CaLi$_2$ (Fd$\bar{3}$m) was studied in PBEsol, where its a-axis lattice constant equals 8.672 Å, its ρ equals 1.099 g/cm3 and its mean nearest-neighbor separation equals 3.243 Å. In the lab, CaLi2 (Fd-3m) shows a = 8.856 Å (diffraction).